Calculated properties

Q: What does PBE+D3(BJ) give for Sb2Ga2Se4TeS (Pm, monoclinic) (remark: doubtful: the cell and its end members may not have kept one structure)?
A: The mixing energy relative to SbGaSe2Te and SbGaSe2S in the Pm structure is 3.655 meV atom⁻¹.

Q: What does DFT (r2SCAN) give for fcc scandium(111) (5.4 Å slab)?
A: The surface energy per unit area is 1.23 J m⁻².

Q: What does DFT-PBE give for a neutral Zr vacancy in ZrTiH2 (P-4m2) (32-atom cell)?
A: The avg. 1NN radial relaxation around the defect (+ outward, − inward) is -0.135 Å and the maximum host-atom displacement is 0.146 Å.

Task: estimate the DFT-PBEsol result for the (100) surface of ScIrSi3 (I4mm) (6.1 Å film).
Answer: electronic density of states near the Fermi level (within about 0.2 eV) 0.496 states/eV per atom

Q: What does r2SCAN+D4 give for the (001) surface of theta-Al2O3 (C2/m) (16.4 Å film)?
A: The EA is 3.31 eV.
Measurements on Al2O3 (phase not stated) find an electron affinity of 1.92 eV.

Task: estimate the DFT-PBEsol result for lutetium orthotantalate(001) (P2/c, monoclinic) (7.9 Å slab).
Answer: EA 3.23 eV

Task: estimate the HSE06@PBE result for a two-dimensional crystal of Ga2TeSe (P6_3mc, hexagonal) (4 ML) (remark: doubtful).
Answer: ionization potential 4.58 eV

Q: What does DFT-PBEsol give for nitrogen substituting for phosphorus (NP) (next to 2 Al and 2 Ga) in InGa2AlP4 (P-4m2, tetragonal) (1 in every 16 substituted)?
A: The length of lattice vector a is 3.885 Å, the lattice parameter c is 10.95 Å, the mean dopant-site bond length (CN = 4) is 2.030 Å and the relative change in volume per atom is -3.672 %.

Q: What does DFT-PBEsol give for NaLiCl2(110) (P4/mmm, tetragonal) (8.1 Å slab)?
A: The ionization potential is 6.74 eV.

Q: What does DFT (LDA) give for Co4HfZrSi4 (P4/mmm, tetragonal)?
A: The electronic density of states near the Fermi level (within about 0.4 eV) is 0.590 states/eV per atom.

Task: estimate the EAM (force field) result for Pd2PtAu2Ag (Amm2, orthorhombic).
Answer: B0 171 GPa

Task: estimate the PET-OMat-S (machine-learned potential) result for LaSbTe (P4/nmm).
Answer: enthalpy of formation -1.29 eV per atom

Task: estimate the rev-vdW-DF2 result for neutral antisite sulfur on the tungsten sublattice (SW) in NbWS3Se (P3m1, trigonal) (24-atom simulation cell, with respect to the elemental phases).
Answer: energy of formation 4.56 eV

Q: What does DFT (LDA) give for ScGaAl2O6 (R3, rhombohedral)?
A: The c44 is 104.3 GPa, the Poisson's ratio (Voigt–Reuss–Hill average) is 0.292, the polycrystalline longitudinal elastic wave velocity vl is 8.931 km/s, the transverse elastic wave velocity in the polycrystal is 4.840 km/s and the ΘD (elastic) is 765.0 K.

Q: What does LAK give for HfSnO4(110) (I4_1md, tetragonal) (7.2 Å slab)?
A: The ionization potential is 8.15 eV.

Q: What does DFT (r2SCAN) give for W6Mo (P-1, triclinic)?
A: The length of lattice vector a is 2.742 Å, the unit-cell edge length b is 4.481 Å, the lattice parameter c is 9.364 Å, the mass density is 17.92 g cm⁻³, the average nearest-neighbor distance is 2.738 Å and the average distance between Mo and its 8 nearest neighbours is 2.740 Å.

Q: What does MACE-MPA-0 (machine-learned potential) give for RuCoAl (I4mm, tetragonal) (remark: without LO-TO splitting)?
A: The top zone-centre optical mode is 240 cm-1.

Q: What does MACE-MPA-0+D3(BJ) (machine-learned potential) give for a sheet of MnBi2Te4 (R-3m) (1 layer)?
A: The cleavage energy Ecl is 0.54 J m⁻².

Task: estimate the r2SCAN+rVV10 result for a two-dimensional crystal of GeBiSbSe4 (R3m, rhombohedral) (1 ML).
Answer: enthalpy of formation -0.24 eV per atom

Q: What does DFT-PBE give for LiSr3CaGaAs4 (Cm, monoclinic)?
A: The atomic volume is 27.2 Å^3/atom.

Task: estimate the DFT-PBEsol result for Ca3GeO (Imma).
Answer: B0 62 GPa

Q: What does DFT (r2SCAN) give for Sc4Au4SnGe3 (P-43m, cubic)?
A: The atomic volume is 20.8 Å^3/atom.

Q: What does DFT (LDA) give for germanium(IV) nitride (P31c, trigonal)?
A: The length of lattice vector a is 8.165 Å, the lattice parameter c is 5.903 Å, the mass density is 5.339 g cm⁻³, the average nearest-neighbor distance is 1.821 Å and the average distance between Ge and its 4 nearest neighbours is 1.828 Å.
Experiment gives it a = 8.202, c = 5.941 Å (powder) and a density of 5.25 g/cm³ (α).

Q: What does DFT (r2SCAN) give for the (001) surface of HfTiO4 (C2/m) (12.9 Å film) (remark: doubtful: it includes the strain energy of another functional's geometry)?
A: The surface energy per unit area is 0.67 J m⁻².

Task: estimate the DFT-PBEsol result for the (100) surface of MnFeGe4 (I422) (8.8 Å film).
Answer: total magnetic moment per atom 0.47 μ_B/atom

Task: estimate the DFT-PBEsol result for In4Al4P4SbAs3 (Cm, monoclinic).
Answer: average distance between As and its 4 nearest neighbours 2.542 Å and average distance between Sb and its 4 nearest neighbours 2.646 Å

Task: estimate the PET-MAD-S 1.6 (machine-learned potential) result for AlGaP2 (P-4m2).
Answer: mixing energy relative to AlP and GaP in the F-43m structure 1.471 meV atom⁻¹

Q: What does DFT-PBE give for Na3LiI4 (R-3m)?
A: The enthalpy of formation is -1.35 eV per atom.

Task: estimate the MACE-MPA-0 (machine-learned potential) result for germanium substituting for antimony (GeSb) (site 2 of 3) in InGa5As3Sb3 (P3m1, trigonal) (1 in every 9 substituted).
Answer: substitution energy 0.38 eV

Q: What does DFT (LDA) give for Ni2GeSi(010) (Pmc2_1, orthorhombic) (17.2 Å slab) (remark: doubtful: it includes the strain energy of another functional's geometry)?
A: The surface energy per unit area is 2.34 J m⁻².

Q: What does MS2 give for a neutral Hf vacancy in AlB2-type HfB2 (P6/mmm) (24-atom cell)?
A: The electronic density of states near the Fermi level (within about 0.4 eV) is 0.155 states/eV per atom.

Q: What does DFT-PBEsol give for Al3InP2Sb2 (Fmm2)?
A: The atomic volume is 25.7 Å^3/atom.